First-principles data

[the Hubbard-I limit (on PBEsol, with multiplets scaled to measurement)] TbSnO3Cl (C2/m): f ion's valence in the Hubbard-I limit = 3, energy to bring an electron from the filled bands into the f shell, in the Hubbard-I limit = 6.6 eV